Co3NiSi8 in Cmmm, -1.6% biaxial strain in the (001) plane
functional: GFN1-xTB (tight binding)
mean atomic volume: 13.7 Å³ per atom

NaTl3Li4S4 in P-43m
functional: WC
remark: doubtful: it includes the strain energy of another functional's geometry
E_f: -0.67 eV atom⁻¹

YMnCo in Imma, no. 74, biaxial ε∥ = +1%, (001) plane
functional: DFT (PBEsol)
magnetic moment: 0.84 Bohr magnetons per atom

W₂SSe₂Te in P3m1, no. 156, P3m1 ordering, 10% unlike pairs
functional: r2SCAN+D3(BJ)
mass per unit volume: 9.048 g/cm^3
average nearest-neighbour interatomic distance: 2.526 Å
lattice constant a: 3.319 Å
unit-cell edge length c: 26.37 Å

WMo in Pmmm, no. 47, biaxial ε∥ = -1.5%, (100) plane
functional: DFT (PBEsol)
distance from tungsten to the furthest atom in its first coordination sphere: 2.708 Å
strain perpendicular to the (100) plane: 1.116 %

Fe₃RhCo₂ in Pmma, no. 51, +0.8% strain applied along the [001] axis
functional: MACE-MPA-0 (machine-learned potential)
mean atomic volume: 12.4 Å³ per atom

GeSn₃O₄ in P4mm, no. 99
functional: r2SCAN+rVV10
electron effective mass m*: 0.25 m0

In6S7 in P21/m, at 6 GPa
functional: DFT (PBEsol)
lattice constant a: 8.831 Å
b lattice parameter: 3.772 Å
unit-cell edge length c: 16.25 Å
mass per unit volume: 5.715 g/cm^3
average nearest-neighbour interatomic distance: 2.561 Å
lab value: In6S7 (P21/m): a = 9.088 Å (on the paper's own axes)

Ga5Al3As8 in P3m1, P3m1 order with 25% unlike pairs
functional: r2SCAN meta-GGA
remark: doubtful: it includes the strain energy of another functional's geometry
E_f: -0.51 eV atom⁻¹

Pb₂SnTi₃O₉ in P4/mmm, no. 123, at p = 4 GPa
functional: MACE-MPA-0 (machine-learned potential)
mean atomic volume: 12.2 Å³ per atom

ScNbIr₆B in F-43m, no. 216
functional: DFT (PBE)
average DOS within approximately ±0.2 eV of the Fermi level: 0.402 states/eV per atom

CrCuTe₂ in P4/mmm, no. 123
functional: DFT (PBE)
electron spin polarization in an energy window around EF: 40.23 %
maximum local spin moment: 3.412 Bohr magnetons

Al₃PAsSb in P3m1, no. 156
functional: DFT (PBEsol)
mean atomic volume: 24.1 Å³ per atom

Bi₂SeTe₂, nanosheet
functional: DFT (PBEsol)
valence band maximum below the vacuum level: 5.41 eV

TiCoIrAl in Pmmm
functional: r2SCAN meta-GGA
average DOS within approximately ±0.2 eV of the Fermi level: 0.439 states/eV per atom
⟨vF⟩: 4.267 10⁵ m/s

NiAl₃ (nickel trialuminide) in R-3m, no. 166, +1.5% strain applied along the [0001] axis
functional: PET-OMat-S (machine-learned potential)
mean atomic volume: 14.5 Å³ per atom